When cubic rubidium hexabromostannate is calculated with DFT-r2SCAN, the ε∞ (r2SCAN) is 3.36.

We ran DFT-r2SCAN on MnCr2TeS3 (space group #8) and found that its ΔEf is -0.88 eV per atom.

When RbSb2 (space group #12) is calculated with DFT-HSE06, the theoretical minimum direct band gap is 1.07 eV.

When CaNi(SeO3)2 (space group #14) is calculated with r2SCAN+U, the theoretical bandgap is 3.51 eV.

When Sr2MnFeO5 (space group #107) is calculated with DFT-r2SCAN, the calculated density is 5.21 g/cm3 and the energy of cohesion is 5.27 eV per atom.

We ran DFT-r2SCAN on Mn3Fe (space group #123) and found that its net magnetic moment μ is 1.24 μB per atom.

We ran r2SCAN+rVV10 on CaMg2As2 (space group #164) and found that its calculated density is 3.43 g/cm3, its ΔE vs. competing phases is -112 meV/atom and its energy of cohesion is 3.53 eV per atom. Measurements on it find a density of 3.4 g/cm³ (Al2CaSi2 type, X-ray density).

We ran r2SCAN+rVV10 on Ta3Re2S (space group P4/nmm) and found that its net magnetic moment μ is 0.00 μB per atom.

We ran DFT-r2SCAN on K4As2O7Br2 (space group #5) and found that its ΔEf is -1.56 eV per atom.

We ran BEEF-vdW against the same mixture on zinc hexafluorostannate (space group #148) (compare: mixture) and found that its BEEF-vdW energy relative to the mixture of competing phases is -74 meV/atom.

We ran DFT-PBE on Y5Sn3 (space group #193) and found that its ΔEf is -0.78 eV per atom. In the lab, it shows a formation enthalpy of -582.4 kJ/mol, or -0.7545 eV/atom (calorimetry).

When Ba2MnSe6 (space group #148) is calculated with a learned potential, which relaxed it where DFT didn't, the MLIP-optimized volume is 26.85 Å³/atom, the formation energy from geometry optimization with a machine learning interatomic potential alone is -1.187 eV per atom and the energy above hull after MLIP-only relaxation is 145 meV/atom.

We ran DFT-r2SCAN on Hf2NiPt (space group #26) and found that its calculated density is 14.53 g/cm3, its ΔE vs. competing phases is 31 meV/atom, its energy of cohesion is 6.59 eV per atom and its DOS at EF is 0.67 per eV per atom.

We ran DFT-r2SCAN on Ca3Al4B12 (space group #139) and found that its compression modulus is 115 GPa.

We ran r2SCAN+U on Sr3Fe2O7 (space group I4/mmm) and found that its site magnetic moment (max.) is 3.48 μB, its net magnetization is 0.62 T, its absolute spin polarisation at the Fermi level is 100 % and its lowest energy among non-FM spin configurations, referenced to FM is 1 meV per magnetic atom. When it is measured, the ordered moment is 3.58 μB (for Fe, give or take 0.11, the in-plane moment of an elliptical helix, smaller along c, at 10 K, by neutron diffraction, on a single crystal).

We ran DD-r2SCANH with spin-orbit coupling on RbNaBeF4 (space group P3) and found that its bandgap difference (lowest direct − fundamental, DD-r2SCANH) is 0.04 eV.

We ran DFT-r2SCAN on Co2SeS3 (space group Pm) and found that its calculated density is 5.35 g/cm3, its ΔE vs. competing phases is 25 meV/atom, its energy of cohesion is 3.88 eV per atom and its DOS at EF is 0.31 per eV per atom.

We ran DFT-r2SCAN on magnesium indium sulfide (space group #156) and found that its mean atomic volume is 24.3 Å³/atom. As measured, MgIn2S4 (Fd-3m) has a volume of 21.80 Å³/atom (diffraction).

We ran G0W0 from r2SCAN on La3NS3 (space group Pnma) (start: r²SCAN) and found that its smallest direct energy gap from single-shot GW with r²SCAN orbitals and eigenvalues is 2.40 eV and its direct QP gap minus fundamental QP gap (G_0W_0 from r2SCAN) is 0.04 eV.

When B2 ruthenium aluminide is calculated with DFT-r2SCAN, the ΔEf is -0.71 eV per atom. In the lab, it shows a formation enthalpy of -120 kJ/mol.

When Li3Ti4O9 (space group #12) is calculated with DFT-r2SCAN, the theoretical bandgap is 0.00 eV.

We ran r2SCAN+rVV10 on CsNb2I7 (space group #43) and found that its theoretical bandgap is 0.52 eV.

When K2Co2O5 (space group #12) is calculated with r2SCAN+rVV10, the net magnetic moment μ is 0.00 μB per atom.

When Li3NbO4 (space group I-42m) (start: r²SCAN) is calculated with G0W0 from r2SCAN, the smallest direct energy gap from single-shot GW with r²SCAN orbitals and eigenvalues is 8.23 eV and the direct QP gap minus fundamental QP gap (G_0W_0 from r2SCAN) is 0.22 eV.